{"formula": "tetragonal ordered AlAs0.5Sb0.5", "sg": "P-4m2, tetragonal", "xc": "GW (G₀W₀@PBE)", "calculated minimum direct band gap [eV]": 1.390}
{"formula": "monoclinic ordered Sn0.625Ge0.375O", "sg": "Cm, monoclinic", "xc": "HSE06", "calculated minimum direct band gap [eV]": 2.244}
{"formula": "B3 AlP", "xc": "HSE06@PBE", "calculated minimum direct band gap [eV]": 4.140, "experimental value": "smallest direct gap = 3.62 eV (zincblende, 298 K)"}
{"formula": "monoclinic ordered Mg0.375Zn0.625Te", "sg": "Pm, monoclinic", "xc": "HSE06@PBE", "calculated minimum direct band gap [eV]": 2.325}
{"formula": "trigonal AgKBr2", "sg": "P-3m1, trigonal", "xc": "PBEsol", "calculated minimum direct band gap [eV]": 2.228}
{"formula": "monoclinic ordered LiCl0.75Br0.25", "sg": "C2/m, monoclinic", "case": "+3% biaxial strain in the (001) plane", "xc": "r2SCAN+rVV10", "calculated minimum direct band gap [eV]": 6.293}
{"formula": "hexagonal WN2", "sg": "P63/mmc, hexagonal", "xc": "GW (G₀W₀@PBE)", "calculated minimum direct band gap [eV]": 2.127}
{"formula": "3R-CuLaO2", "xc": "HSE06", "calculated minimum direct band gap [eV]": 4.147}
{"formula": "wurtzite-derived MgGeN2", "xc": "HSE06@PBE", "calculated minimum direct band gap [eV]": 4.127, "experimental value": "MgGeN2 (Pna21): band gap = 4.28 eV (film, optical transmittance)"}
{"formula": "trigonal PtCs2C2", "sg": "P-3m1, trigonal", "xc": "GW (G₀W₀@PBE)", "calculated minimum direct band gap [eV]": 1.762}
{"formula": "rhombohedral Al2YSc4N7", "sg": "R3m, rhombohedral", "xc": "PBEsol", "remark": "doubtful: the gap is so narrow that the bands may be crossed or inverted", "calculated minimum direct band gap [eV]": 0.966}
{"formula": "hexagonal ordered GaTe0.5S0.5", "sg": "P-6m2, hexagonal", "case": "+0.75% biaxial strain in the (0001) plane", "xc": "HSE06", "calculated minimum direct band gap [eV]": 0.669}
{"formula": "hexagonal BAs", "sg": "P63mc, hexagonal", "case": "on the lattice of BP", "xc": "HSE06@PBE", "calculated minimum direct band gap [eV]": 3.555, "experimental value": "unstrained BAs (F-43m): smallest direct gap = 4.12 eV (298 K, ellipsometry)"}
{"formula": "cubic ordered CsCl0.5Br0.5", "sg": "Fm-3m, cubic", "xc": "RPBE", "calculated minimum direct band gap [eV]": 5.314}
{"formula": "cubic Hf2SrBaO6", "sg": "Fm-3m, cubic", "case": "+1% biaxial strain in the (111) plane, other dimensions held", "xc": "HSE06@PBE", "calculated minimum direct band gap [eV]": 5.279}
{"formula": "Bi2Sb2Te3Se3", "case": "two-dimensional (2D) nanosheet, -1.6% biaxial strain in its plane", "xc": "HSE06@PBE", "calculated minimum direct band gap [eV]": 1.114}
{"formula": "monoclinic ordered Sn0.125Si0.375Ge0.5", "sg": "Cm, monoclinic", "case": "+1.6% biaxial strain in the (001) plane", "xc": "r2SCAN", "calculated minimum direct band gap [eV]": 0.253}
{"formula": "PbBr2", "case": "two-dimensional (2D) nanosheet", "xc": "HSE06@PBE", "calculated minimum direct band gap [eV]": 4.021}
{"formula": "tetragonal Ta2O5", "sg": "I4/mmm, tetragonal", "case": "at 2.5 GPa", "xc": "HSE06@PBE", "calculated minimum direct band gap [eV]": 3.503, "experimental value": "Ta2O5 (Amm2) at ambient pressure: band gap = 4.0 eV (powder, diffuse reflectance)"}
{"formula": "GeBiSbTe4", "case": "two-dimensional (2D) nanosheet", "xc": "WC", "calculated minimum direct band gap [eV]": 1.005}
{"formula": "rhombohedral HfAl2SrO6", "sg": "R32, rhombohedral", "case": "on the lattice of BaAl2HfO6", "xc": "HSE06", "calculated minimum direct band gap [eV]": 5.091}
{"formula": "rhombohedral Nb2Zr2Ca2SrO12", "sg": "R-3m, rhombohedral", "xc": "HSE06@PBE", "calculated minimum direct band gap [eV]": 4.199}
{"formula": "rhombohedral GaSc3O6", "sg": "R3, rhombohedral", "case": "-3% biaxial strain in the (11-20) plane", "xc": "PBEsol0", "calculated minimum direct band gap [eV]": 6.952}
{"formula": "Suzuki phase MgLi6Br8", "xc": "HSE06@PBE", "calculated minimum direct band gap [eV]": 5.983}